Computed values

According to HSE06, β-HgS (F-43m) has a calculated largest eigenvalue gap in the neighborhood of the Fermi level of 0.467 eV and a calculated HOMO-LUMO gap of 0.467 eV. Measurements on HgS (F-43m) find an optical gap of 0.54 eV (film, absorption edge from transmission and reflection).